Computed values

Task: estimate the r²SCAN result for L12 Ni3Pt (Pm-3m, No. 221).
Answer: DOS within ~0.2 eV of E_F 1.261 states/eV per atom, spin polarisation of the electronic states near the Fermi level -76.72 %, Voigt–Reuss–Hill shear modulus 93.29 GPa, Hill-averaged Young's modulus 246.0 GPa, second-order elastic constant C11 323.7 GPa and second-order elastic constant C12 177.4 GPa

Q: What does r2SCAN+rVV10 give for Pb5C4Ge (R3m, No. 160)?
A: The DOS within ~0.2 eV of E_F is 0.174 states/eV per atom.

Q: What does r2SCAN+rVV10 give for HfWCSi (R3m, No. 160) (biaxially strained by -0.8% in the (0001) plane)?
A: The DOS within ~0.2 eV of E_F is 0.307 states/eV per atom and the average Fermi velocity is 3.802 10⁵ m/s.

Q: What does optB88-vdW give for LaPd2Ge2 (I4/mmm) (-4.5% uniaxial strain along [001], other dimensions held)?
A: The DOS within ~0.2 eV of E_F is 0.471 states/eV per atom, the energy relative to the unstrained structure is 19.71 meV/atom and the uniaxial stress σ (positive in tension) is -7.485 GPa.

Task: estimate the r²SCAN result for CuIn2Bi2 (I4mm, No. 107).
Answer: DOS within ~0.2 eV of E_F 0.477 states/eV per atom

Q: What does GGA-PBEsol give for Ba2FeSnO6 (P4/mmm, No. 123) (uniaxial strain ε = -0.75% along [001]) (remark: doubtful)?
A: The DOS within ~0.2 eV of E_F is 0.101 states/eV per atom and the spin polarisation of the electronic states near the Fermi level is 4.14 %.

Task: estimate the LDA result for ordered PdSi0.25Ge0.75 (Pm, No. 6) (under 5 GPa).
Answer: DOS within ~0.2 eV of E_F 0.234 states/eV per atom

Task: estimate the LDA result for Cs4Ge3S3 (Fmm2, No. 42).
Answer: DOS within ~0.2 eV of E_F 0.276 states/eV per atom

Task: estimate the rev-vdW-DF2 result for Nb2Mo2CO3 (P3m1, No. 156) (at the lattice parameters of Nb2Mo2CN3).
Answer: DOS within ~0.2 eV of E_F 0.678 states/eV per atom

Task: estimate the GGA-PBE result for Pb2TiMoO6 (P4/mmm, No. 123).
Answer: DOS within ~0.2 eV of E_F 0.291 states/eV per atom

Task: estimate the r2SCAN+rVV10 result for WReSe3Te (P3m1, No. 156) (under 6 GPa).
Answer: DOS within ~0.2 eV of E_F 0.536 states/eV per atom

Task: estimate the r²SCAN result for TiWO4 (Cmmm, No. 65) (at the lattice parameters of NbWO4) (remark: doubtful).
Answer: DOS within ~0.2 eV of E_F 0.613 states/eV per atom

Task: estimate the AM05 result for Mn3Sn (P63/mmc, No. 194) (ferromagnetic order).
Answer: DOS within ~0.2 eV of E_F 1.199 states/eV per atom, spin polarisation of the electronic states near the Fermi level 31.84 % and largest on-site spin moment 1.617 μ_B
Experiment gives Mn3Sn (P63/mmc) an ordered moment of 3 μB (for Mn, by neutron diffraction).

Task: estimate the LDA result for TiTaMo4 (P2/m, No. 10) (biaxially strained by +1.5% in the (001) plane).
Answer: DOS within ~0.2 eV of E_F 0.715 states/eV per atom, energy relative to the unstrained structure 7.764 meV/atom and avg. in-plane stress (+ = tension) 5.283 GPa

Task: estimate the SCAN result for Ge5C3 (Pm) (at 3 GPa).
Answer: DOS within ~0.2 eV of E_F 0.285 states/eV per atom

Task: estimate the GGA-PBEsol result for ordered In0.5Ga0.5P0.75Sb0.25 (Pm, No. 6) (at the lattice parameters of In2Ga2As3Sb) (remark: doubtful).
Answer: DOS within ~0.2 eV of E_F 0.020 states/eV per atom